Simulation summary

- SnSi4Ge5 [I-4m2], -1% uniaxial strain along [001]: r²SCAN computed smallest direct gap 0.373 eV
- SnO [Cmc21]: HSE06@PBE computed smallest direct gap 2.402 eV; vs lab value: SnO (P4/nmm): smallest direct gap 2.27 eV
- cubic perovskite lead metastannate: HSEsol computed smallest direct gap 3.668 eV; vs lab value: PbSnO3 (Fd-3m): band gap 2.8 eV (powder, UV-vis diffuse reflectance)
- Ge4N4OS [Cm], +2% uniaxial strain along [010], other dimensions held: PBE+D3 computed smallest direct gap 2.627 eV
- Zr2PbCaO6 [#121]: HSEsol computed smallest direct gap 4.405 eV
- Al3GaAs4 [P-43m], -1.5% biaxial strain in the (111) plane: GW (G0W0 from PBEsol) computed smallest direct gap 1.734 eV; vs lab value: unstrained Ga0.25Al0.75As (alloy, F-43m): smallest direct gap 2.42 eV (300 K, Schottky barrier photoresponse)
- TiZrBa2O6 [#225]: GGA-PBE computed smallest direct gap 2.472 eV
- ordered Mg0.75Zn0.25O [#123]: r²SCAN computed smallest direct gap 4.662 eV